Simulation summary

Y3GaO6 (Cmc21); PBE0; E_form -3.31 eV per atom
Mn2Cr3O12 (manganese chromium oxide) (P21/c); r²SCAN+U; K_0 31 GPa
S2TeY2 (P-3m1), (0001) facet; r²SCAN+rVV10; E_vac − E_VBM 6.20 eV
V3MoO6 (vanadium molybdenum oxide) (R3); r²SCAN+rVV10; magnetic moment per atom 0.00 μB per atom
ScIn2S4 (scandium indium sulfide) (C2/m); HSE06; theoretical band gap 2.47 eV
NbO7Sb3 (P-1), (11-3) facet; r²SCAN+rVV10; γ_surf 0.64 J/m²
Ti8O13 (titanium oxide) (R-3); HSE06, on the structure from r²SCANh; ε_∞ (HSE06) 12.75
Na2HgO2 (sodium mercury oxide) (I4/mmm); r2SCAN; average volume per atom 15.3 Å^3/atom [experimental value: volume = 15.49 Å³/atom (diffraction)]
AsNd3Se2 (Immm); r²SCAN+rVV10; K_0 80 GPa
intermetallic YCo3Ni2 (Cmmm), (201) facet; r2SCAN; workfunction 4.06 eV
In2O7Si2 (P21/c); HSE06; theoretical direct gap E_g^dir 4.75 eV
ScTaC2 (R-3m); r2SCAN; K_0 244 GPa
Na2Pd6P (sodium palladium phosphide) (Fm-3m); r2SCAN; theoretical band gap 0.00 eV
Ag2BeSiTe4 (I-4); r²SCANh; average volume per atom 28.0 Å^3/atom
ZrTa3C4 (Cmmm), pair: Ta Zr; PET-MAD, in a cluster expansion on structures that the potential relaxed and DFT didn't; antisite concentration at 1000 K from a cluster expansion fitted to a machine-learned potential 75 %; E_ord (MLIP-CE) -2 meV/atom
B6O15Tm4 (C2/c); r2SCAN; average volume per atom 9.2 Å^3/atom
BaSrMgAs2 (barium strontium magnesium arsenide) (Cmc21); r²SCAN+rVV10; average volume per atom 30.1 Å^3/atom
intermetallic Mn3Fe3Ga2 (P-6m2); r2SCAN; highest magnetic moment on any atom 3.53 μB; saturation magnetic polarisation J_s 2.02 T; absolute spin polarisation at the Fermi level 37 %; energy of the lowest non-ferromagnetic order relative to the ferromagnetic state 25 meV per magnetic atom
Pd5AlSe2 (palladium aluminum selenide) (I4/mmm); r2SCAN; density 8.19 g/cm^3; formation energy with respect to competing phases 23 meV/atom; cohesion energy 4.14 eV per atom; total density of states (TDOS) at E_F 0.46 per eV per atom
Cd2GeO4 (R-3); HSE06; theoretical band gap 2.84 eV [experimental value: Cd2GeO4 (amorphous): optical gap = 3.4 eV]
CdI2-type S2Si (P-3m1); a thermal average over PBEsol's bands (fitted to HSE06's); electron conductivity mass m*_c from the HSE06 band structure 0.390 m_0
B6MgO18Sr6Zr (R-3), (10-11) facet; r2SCAN; γ_surf 1.03 J/m²
Sn2As2Te5 (Cm), (11-2) surface; r²SCAN+rVV10; γ_surf 0.35 J/m²
GeOZr3 (Cmcm); anisotropic Eliashberg theory in r²SCAN; T_c (anisotropic Eliashberg, r2SCAN, any SOC correction included) 0.1 K
B2 RuAl (Pm-3m), (310) surface; r2SCAN; γ_surf 2.71 J/m²
Pd4BiAs3 (palladium bismuth arsenide) (Imm2); r²SCAN+rVV10; density 9.79 g/cm^3; formation energy with respect to competing phases 38 meV/atom; cohesion energy 4.01 eV per atom; total density of states (TDOS) at E_F 0.41 per eV per atom
GeP2S6 (R3); r²SCAN+rVV10; density 2.84 g/cm^3; formation energy with respect to competing phases 14 meV/atom; cohesion energy 3.55 eV per atom
GaMg2N4Sb (Pmn21); r2SCAN; ion-clamped dielectric constant (r²SCAN) 5.12
intermetallic Ti6MoCo5 (Immm), (011) facet; r2SCAN; γ_surf 2.66 J/m²
La4Ir2I3 (lanthanum iridium iodide) (P-3m1); r²SCAN+rVV10; modulus of rigidity 16 GPa; Young modulus 42 GPa
Hf5Ge3 (P63/mcm); r2SCAN; magnetic moment per atom 0.00 μB per atom
WZ InP; r2SCAN; density 4.70 g/cm^3; formation energy with respect to competing phases -277 meV/atom; cohesion energy 3.27 eV per atom [experimental value: InP (F-43m): cohesive energy = 3.36 eV per atom (atomisation enthalpy); InP (cubic, F-43m): density = 4.79 g/cm³]